DFT results

r2SCAN run on orthorhombic Ca1 Cu2 O4 in Pmna, no. 53 finished: mean atomic volume = 12.2 Å^3/atom
HSE06 run on tetragonal Al8 Si1 in I4/mmm, no. 139 finished: computed energy gap = 0.00 eV
r2SCAN run on orthorhombic C1 Hf1 V2 in Cmmm, no. 65 finished: E_form = -0.44 eV atom⁻¹
r2SCAN+SOC run on weberite-type La3TaO7, uniaxial strain ∥ [010]: -3%, transverse dimensions constant finished: computed energy gap = 3.81 eV [observed: unstrained La3TaO7 (orthorhombic weberite, Cmcm): band gap = 4.6 eV]
r2SCAN run on rhombohedral Cd4 S6 Se1 Zn3 in R3m, no. 160, (0001) biaxial strain, ε = +1% finished: softest optical mode frequency at q = 0 (negative if unstable) = 24.56 1/cm
PBEsol+D3(BJ) run on monoclinic Bi1 Cs2 La1 Se4 in P2/m, no. 10 finished: E_form = -1.29 eV atom⁻¹
r2SCAN run on Cs2MoOI5 in I4mm (remark: not the ground state; without LO-TO splitting) finished: highest Γ-point phonon frequency = 983 1/cm
HSE12s run on tetragonal Al2 As1 Bi1 in I-42d, no. 122, in the Ga2AsBi lattice finished: computed E_g (direct) = 1.425 eV
PET-MAD-S 1.6 (machine-learned potential) run on trigonal Ca1 P2 Zn2 in P-3m1, no. 164 finished: direction-averaged lattice contribution to the thermal conductivity at room temperature = 6.369 W/(m K), lattice thermal conductivity perpendicular to the c axis at room temperature = 6.985 W/(m K), κ_L,c(300 K) = 5.138 W/(m K), average lattice thermal conductivity of the isotopically pure crystal at room temperature = 6.616 W/(m K) [observed: thermal conductivity = 3.3 W/(m K) (295 K, experimental lattice thermal conductivity)]
BLYP run on tetragonal Hf1 In1 Ir2 in I4/mmm, no. 139 finished: E_form = -0.64 eV atom⁻¹
HSE06 run on monoclinic Ba1 La1 S1 Te1 in C2/m, no. 12 finished: E_form = -2.04 eV atom⁻¹
PBEsol run on tetragonal Ga1 Ir3 in P4/mmm, no. 123 (remark: doubtful) finished: ħω_p,c = 5.375 eV
r2SCAN run on monoclinic Mg1 Se3 Te2 Zn4 in Cm, no. 8, (001) biaxial strain, ε = -2% (remark: without LO-TO splitting) finished: highest Γ-point phonon frequency = 302 1/cm
r2SCAN run on RbLaS2 in R3m finished: E_form = -2.17 eV atom⁻¹
r2SCAN run on monoclinic Ag3 S2 Ta1 Te2 in C2, no. 5 finished: bulk modulus B = 46 GPa
LDA run on orthorhombic Al3 As1 In1 P3 in Pmm2, no. 25 finished: mean atomic volume = 21.7 Å^3/atom
PBEsol run on NaKAuAs in Ama2 (remark: without LO-TO splitting) finished: highest Γ-point phonon frequency = 223 1/cm
r2SCAN run on rhombohedral Al5 As4 Sb1 in R3m, no. 160 (remark: without LO-TO splitting) finished: highest Γ-point phonon frequency = 387 1/cm
MACE-MPA-0 (machine-learned potential) run on tetragonal Ni2 Ru1 Ti1 in P4/mmm, no. 123 (remark: without LO-TO splitting) finished: highest Γ-point phonon frequency = 236 1/cm
PBEsol run on ZrMoP in P-62m finished: mean atomic volume = 15.6 Å^3/atom
PBEsol run on tetragonal Al1 Ba1 Sn1 Zn2 in I4mm, no. 107 finished: N(E) within ~0.2 eV of E_F = 0.340 states/eV per atom, Voigt–Reuss–Hill shear modulus = 25.38 GPa, modulus of elasticity (Hill average) = 65.67 GPa, C11 = 92.55 GPa, C12 = 24.39 GPa, C13 = 39.89 GPa
HSE06+D3(BJ) run on monoclinic At6 F3 La1 Y2 in Cm, no. 8 finished: E_form = -2.59 eV atom⁻¹
HSE06 run on rhombohedral F6 Sn1 Sr1 in R-3m, no. 166 finished: mean atomic volume = 14.1 Å^3/atom
vdW-DF3-opt1 run on Bi2Br4ICl in Cm finished: softest optical mode frequency at q = 0 (negative if unstable) = 34.32 1/cm
SOGGA run on tetragonal As1 Ba1 Li2 P1 in I4mm, no. 107 finished: mean atomic volume = 20.0 Å^3/atom
r2SCAN run on orthorhombic Co1 Ir1 Nb1 Ru1 in Pmmm, no. 47, (001) biaxial strain, ε_∥ = +1.6%, ε_⊥ = 0 finished: N(E) within ~0.2 eV of E_F = 0.799 states/eV per atom, mean Fermi speed = 4.145 10⁵ m/s, E_strain = 14.02 meV/atom, ⟨σ_∥⟩ (tension positive) = 9.729 GPa
HSE06 run on KAgCaSeS in P-1 finished: computed energy gap = 3.37 eV
PET-OMat-S (machine-learned potential) run on rhombohedral Al2 Ga2 N1 Sb3 in R3m, no. 160 finished: mean atomic volume = 25.4 Å^3/atom
PBEsol run on Pt3CuAl2 in P3m1, +2.4% biaxial strain in the (0001) plane finished: mean atomic volume = 14.9 Å^3/atom
MACE-MPA-0 (machine-learned potential) run on Lu2AsBi in R-3m, on the lattice of La2AsBi (remark: without LO-TO splitting) finished: highest Γ-point phonon frequency = 120 1/cm
HISS run on monoclinic Pt2 S1 Se5 Zr1 in Cm, no. 8 finished: computed energy gap = 1.31 eV
HSE06 run on Ba3Lu4O9 in R32, +2% biaxial strain in the (0001) plane, other dimensions held finished: computed energy gap = 4.54 eV [observed: unstrained Ba3Lu4O9 (R3): band gap = 5.64 eV (powder, diffuse reflectance)]